First-principles data

When strontium cadmium hydride (Sr2CdH6) in P-3m1, trigonal is calculated with M06-SX, the m_e* is 0.34 mₑ.
When zirconium niobium tin sulfide (ZrNbSnS6) in P-31c, trigonal is calculated with rev-vdW-DF2, the electronic density of states near the Fermi level (within about 0.4 eV) is 0.260 states/eV per atom.
When ordered CdSe0.5Te0.5 in P-4m2, tetragonal (uniaxially strained by +3% along [100], zero transverse strain) is calculated with HSE06, the calculated energy band gap is 0.91 eV.
When Zr3Ti3GaBi2 in P-62m (+2.4% biaxial strain in the (0001) plane, other dimensions held) is calculated with BLYP, the electronic density of states near the Fermi level (within about 0.2 eV) is 0.395 states/eV per atom.
When zirconium niobium magnesium carbide (Zr3NbMg2C2) in P-3m1, trigonal (P3m1 ordering, 0% unlike pairs) is calculated with LDA (remark: doubtful: it includes the strain energy of another functional's geometry), the configurational energy relative to the ordered P3m1 structure containing 17% unlike pairs is 0.205 meV/atom.
When CoPd2 intermetallic in Immm, orthorhombic (90-degree spiral spin configuration) is calculated with LDA (remark: doubtful), the energy relative to the state initialized with parallel spins is 58.78 meV per Co atom.
We ran PET-OMAD-S (machine-learned potential) on Ag1 F1 Pb1 Se1 in P4/nmm, tetragonal (ε_biax = -1% in the (001) plane) and found that its mean atomic volume is 19.4 A^3/atom.
When PuIn2 intermetallic in Fd-3m, cubic is calculated with PBEsol, the incompressibility is 64 GPa.
Experimentally, La4PdO7 (C2/m) has a = 13.469, b = 4.026, c = 9.448 Å (diffraction, on the paper's own axes). We ran HSE06 on lanthanum palladium oxide (La4PdO7) in C2/m, monoclinic (ε_[001] = -0.5%, uniaxial) and found that its cell parameter a is 13.35 Å, its lattice constant b is 4.051 Å, its c lattice constant is 9.304 Å, its calculated density is 6.986 g/cc, its avg. NN distance r_NN is 2.226 Å and its shortest bond length from Pd to its first coordination sphere is 2.018 Å.
We ran HSE06 on gamma-MoNi3 (+2.4% biaxial strain in (010), no Poisson relaxation) and found that its calculated energy band gap is 0.00 eV.
When gadolinium bismuth oxide (Gd2BiO2) in I4/mmm, tetragonal is calculated with HSE06, the net spin moment is 2.80 μB/atom.
We ran LDA on As3 B2 In2 Sb1 in Fmm2, orthorhombic (under 2 GPa) and found that its electronic density of states near the Fermi level (within about 0.2 eV) is 0.056 states/eV per atom.
We ran LDA+U on vanadium niobium oxide (VNbO4) in Cmm2, orthorhombic (++− spin pattern) and found that its net spin moment is 0.11 μB/atom.
When LuRh2Ni intermetallic in P4/mmm, tetragonal is calculated with LDA, the electronic density of states near the Fermi level (within about 0.2 eV) is 1.232 states/eV per atom and the mean magnitude of the group velocity on the Fermi surface is 3.063 10⁵ m/s.
We ran r2SCAN on F4 K2 O2 Te1 in I4/m, tetragonal (fixed Rb2TeO2F4 cell) (remark: doubtful) and found that its hole effective mass m_h* harmonically averaged over directions is 9.116 mₑ.
We ran r2SCAN on Cd1 Pb1 Se1 Te1 in P4/nmm, tetragonal (under 2 GPa) and found that its strong-absorption onset (α = 10 μm⁻¹) is 1.513 eV, its real refractive index (193 nm) is 1.334 and its optical constant k at λ = 193 nm is 1.718.